Simulation summary

Task: estimate the DFT-HSE06 result for FeIr3Mn4 (space group I4/mmm) (remark: doubtful).
Answer: E_form -0.23 eV/atom

Q: What does AM05 give for CTi2 (space group P-3m1)?
A: The density of states N(E) averaged over approximately EF ± 0.2 eV is 0.760 states/eV per atom and the average band velocity magnitude at EF is 2.452 10⁵ m/s.

Task: estimate the evGW0@r2SCAN result for AlIn5N7Y (space group R3m).
Answer: computed band gap 1.33 eV

In experiments on Ag3AuSe2 (I4132), the formation enthalpy is -77.17 kJ/mol (powder, 298.15 K, EMF of solid-state galvanic cells).
Task: estimate the SevenNet-l3i5 (machine-learned potential) result for Ag3AuSe2 (space group R32).
Answer: E_form -0.06 eV/atom

Q: What does rVV10 give for Bi2Pb2Po2S3 (space group P-3m1)?
A: The E_form is -0.45 eV/atom.

Task: estimate the BEEF-vdW result for V2MoSn (space group Ama2) (+0.75% biaxial strain in the (010) plane) (remark: doubtful: the average over energy may be far from the value at the Fermi level itself, and can even change the other way).
Answer: density of states N(E) averaged over approximately EF ± 0.2 eV 0.657 states/eV per atom

Task: estimate the DFT-PBEsol result for CZr6 (space group P-31m).
Answer: volume 20.4 Å^3/atom

Q: What does DFT-HSE06 give for Au2BaS3SeSn (space group P1)?
A: The computed band gap is 1.38 eV.